Calculated properties

NiLiRb$_2$F$_6$ (space group I4/mmm, tetragonal); r2SCAN meta-GGA; largest atomic magnetic moment: 0.84 μ_B; J$_s$: 0.00 T; ferromagnetic stabilization energy relative to the lowest competing magnetic order: -1 meV per magnetic atom
CdPbSe$_2$ (space group P6$_3$mc, hexagonal); r²SCAN+rVV10; calculated direct gap E$_g$^dir: 1.41 eV
CrMnY$_2$O$_7$ (space group Imma, orthorhombic); HSE06 hybrid DFT; calculated direct gap E$_g$^dir: 2.43 eV; mass per unit volume: 5.45 g/cm3
LiNdSb2 (space group P4/nmm); r²SCAN+rVV10; volume: 25.5 Å^3/atom
RuV$_3$P$_4$ (space group Pmna, orthorhombic); r2SCAN meta-GGA; volume: 13.4 Å^3/atom
cubic germanium(II) telluride (space group Fm-3m, cubic); r2SCAN meta-GGA; ΔE$_f$: 0.00 eV/atom [experimental value: GeTe (R3m): formation enthalpy = -33.5 kJ/mol]
ZnPtC$_6$N$_6$ (space group Fm-3m, cubic); r2SCAN meta-GGA; net magnetic moment μ: 0.00 μB/atom
Ru$_3$Mo$_3$H$_5$ (space group P3m1, trigonal); r2SCAN meta-GGA; bulk modulus B: 292 GPa
TaAgCl$_7$ (space group Imma, orthorhombic); r²SCAN+rVV10; mass per unit volume: 3.67 g/cm3; energy above the convex hull of competing phases: 204 meV per atom; atomization energy per atom: 3.39 eV/atom; density of states at the Fermi level: 0.32 per eV per atom
As (space group P2/m); DFT (PBEsol); volume: 21.0 Å^3/atom [experimental value: As (R-3m): volume = 21.33 Å³/atom (78 K, diffraction)]
Ni$_2$Sr$_3$O$_5$F$_2$ (space group I4/mmm, tetragonal); r2SCAN meta-GGA; volume: 13.1 Å^3/atom
NOCl (space group Pnma); r²SCAN+D4; mass per unit volume: 1.96 g/cm3; energy above the convex hull of competing phases: 107 meV per atom
double perovskite NbAlCa$_2$O$_6$; HSE06 hybrid DFT; net magnetic moment μ: 0.00 μB/atom
RbCsO (space group C2/m, monoclinic); vdW-DF-cx; energy per unit area required to peel a layer from the bulk: 9.3 meV/Å^2
K4V2O7 (space group C2/m); r²SCAN+U; mass per unit volume: 2.51 g/cm3; energy above the convex hull of competing phases: 86 meV per atom
chalcopyrite silver indium disulfide (space group I-42d, tetragonal); HSE06 hybrid DFT; calculated electronic band gap: 1.52 eV [experimental value: band gap = 1.9 eV (chalcopyrite, 298 K, low-temperature form)]
FeMnNaH$_7$ (space group Imm2, orthorhombic); DFT (PBE); volume: 7.9 Å^3/atom
Co$_2$Mn$_2$Th$_3$Si$_4$ (space group Immm, orthorhombic); r2SCAN meta-GGA; volume: 18.6 Å^3/atom
LaSrN$_2$ (space group C2/m, monoclinic); r2SCAN meta-GGA; mass per unit volume: 5.32 g/cm3; energy above the convex hull of competing phases: 37 meV per atom; atomization energy per atom: 4.89 eV/atom; density of states at the Fermi level: 0.198 per eV per atom
TlZnVO4 (space group Cc); r2SCAN meta-GGA; modulus of rigidity: 18 GPa; E-modulus: 47 GPa
Cr$_3$As (space group Pm-3n, cubic); DFT (PBE); volume: 12.0 Å^3/atom
FeAgCsTe$_2$ (space group I-4m2, tetragonal); r²SCAN+rVV10; largest atomic magnetic moment: 3.35 μ_B; J$_s$: 0.00 T; ferromagnetic stabilization energy relative to the lowest competing magnetic order: -32 meV per magnetic atom
RbPaF6 (space group Cmme); HSE06 hybrid DFT; calculated direct gap E$_g$^dir: 6.46 eV
Ca5I2O12 (space group P1); DFT (PBE); volume: 14.0 Å^3/atom